Computed values

| crystal | space group | system | observed | method | result |
|---|---|---|---|---|---|
| MoVS<sub>4</sub> | - | two-dimensional structure | - | r²SCAN | length of lattice vector a 3.185 Å; b 5.537 Å; thickness between the outermost atoms 3.022 Å |
| orthorhombic ordered BaSe<sub>0.25</sub>Te<sub>0.75</sub> | Cmmm, No. 65 | antimony atom occupying a selenium lattice site, substitution level 1/4 | - | r²SCAN | length of lattice vector a 9.860 Å; b 13.97 Å; c 4.961 Å; average of the 6 shortest interatomic distances from the doping site 3.544 Å; per-atom volume change ΔV/V<sub>0</sub> 1.281 % |
| cubic Fe<sub>3</sub>Sn | Fm-3m, No. 225 | zinc atom occupying an iron lattice site (next to 4 Fe and 4 Sn), x_Zn = 4.17% | - | GGA-PBEsol | length of lattice vector a 5.952 Å; average of the 8 shortest interatomic distances from the doping site 2.632 Å; per-atom volume change ΔV/V<sub>0</sub> 1.207 % |
| triclinic Ta<sub>2</sub>WSnS<sub>8</sub> | P1, No. 1 | nitrogen atom occupying a sulfur lattice site (site 4 of 8), substitution level 1/16 | - | rVV10 | length of lattice vector a 3.381 Å; b 5.853 Å; c 12.89 Å; average of the 3 shortest interatomic distances from the doping site 2.065 Å; per-atom volume change ΔV/V<sub>0</sub> -0.041 % |
| trigonal Co<sub>2</sub>Pd<sub>7</sub>Ni<sub>5</sub> | P3m1, No. 156 | silver atom occupying a nickel lattice site (site 5 of 5), x_Ag = 20% | - | r²SCAN | length of lattice vector a 2.698 Å; c 30.12 Å; average of the 12 shortest interatomic distances from the doping site 2.761 Å; per-atom volume change ΔV/V<sub>0</sub> 3.642 % |
| tetragonal Hf<sub>4</sub>PdGa | P4/mcc, No. 124 | cadmium atom occupying a palladium lattice site, substitution level 1/4 | - | r²SCAN | length of lattice vector a 6.692 Å; c 5.313 Å; average of the 10 shortest interatomic distances from the doping site 2.858 Å; per-atom volume change ΔV/V<sub>0</sub> 1.289 % |
| Sr2Pd3CuZn4 | P-4m2 | Au substituting for Zn (site 3 of 3), 12.5% Au | - | r²SCAN | length of lattice vector a 4.378 Å; c 10.31 Å; average of the 5 shortest interatomic distances from the doping site 2.700 Å; per-atom volume change ΔV/V<sub>0</sub> 1.604 % |
| ZrS3 | P21/m | - | a = 5.124, b = 3.624, c = 8.98 Å (diffraction, on the paper's own axes) | r2SCAN+rVV10 | length of lattice vector a 5.148 Å; b 3.637 Å; c 9.008 Å |
| orthorhombic NaLi<sub>2</sub>AsO<sub>4</sub> | Pmn2<sub>1</sub>, No. 31 | nitrogen atom occupying an oxygen lattice site (site 2 of 3), substitution level 1/16 | - | HSE | length of lattice vector a 6.938 Å; b 5.245 Å; c 5.115 Å; mean dopant–nearest-neighbour distance 1.772 Å; per-atom volume change ΔV/V<sub>0</sub> 0.912 % |
| tetragonal CaSc<sub>2</sub>In<sub>3</sub> | P4/mmm, No. 123 | barium atom occupying a calcium lattice site, substitution level 1/4 | - | r²SCAN | length of lattice vector a 3.655 Å; c 11.20 Å; average of the 14 shortest interatomic distances from the doping site 3.589 Å; per-atom volume change ΔV/V<sub>0</sub> 3.171 % |
| orthorhombic Tl<sub>2</sub>Fe<sub>3</sub>S<sub>4</sub> | Ibam, No. 72 | zinc atom occupying a thallium lattice site, x_Zn = 25% | - | GGA-PBEsol | length of lattice vector a 5.029 Å; b 10.09 Å; c 13.15 Å; average of the 18 shortest interatomic distances from the doping site 3.466 Å; per-atom volume change ΔV/V<sub>0</sub> 0.867 % |
| orthorhombic Sc<sub>4</sub>In<sub>3</sub>N<sub>7</sub> | Imm2, No. 44 | - | - | r²SCAN | length of lattice vector a 3.237 Å; b 4.584 Å; c 22.52 Å |